Simulation summary

Q: What does PET-OMat-S (machine-learned potential) give for InO₄ScZn [R3m] (+1.6% isotropic strain within the (112̄0) plane)?
A: The volume is 13.3 Å³/atom.

Task: estimate the PBE result for Co₆HfSi₆Zr₂ [C2/m].
Answer: volume 13.5 Å³/atom

Measurements on Ti2N (I41/amd) find a volume of 12.58 Å³/atom (diffraction).
Task: estimate the r2SCAN result for dititanium nitride (Ti₂N) [R3̄m].
Answer: volume 12.5 Å³/atom

As measured, unstrained Fe (Im-3m) has a volume of 11.73 Å³/atom (diffraction).
Task: estimate the SevenNet-0 (machine-learned potential) result for hcp Fe [P63/mmc] (+2.25% biaxial strain in the (10-10) plane).
Answer: volume 10.6 Å³/atom

Task: estimate the PBEsol result for MoNbO₅ [Amm2] (-1% isotropic strain within the (010) plane).
Answer: volume 13.2 Å³/atom

Task: estimate the MACE-MPA-0 (machine-learned potential) result for CdIn2Se4 [P-42m] (+1% biaxial strain in the (001) plane).
Answer: volume 31.1 Å³/atom

Task: estimate the PBE result for MoTi [Cmmm] (at a pressure of 12 GPa).
Answer: volume 15.0 Å³/atom

Q: What does PET-OMat-S (machine-learned potential) give for Be₁₂V [I4/mmm] (-1% isotropic strain within the (001) plane)?
A: The volume is 8.2 Å³/atom.

Task: estimate the LDA result for CuMo [P4/nmm].
Answer: volume 13.3 Å³/atom

Q: What does PBEsol give for ilmenite zinc metastannate (+1.5% isotropic strain within the (0001) plane)?
A: The volume is 11.6 Å³/atom.

Task: estimate the PBE result for KSr4Co10As10 [I4/m].
Answer: volume 18.6 Å³/atom

Q: What does PBEsol give for double perovskite Ba₂NbO₆Sc?
A: The volume is 13.8 Å³/atom.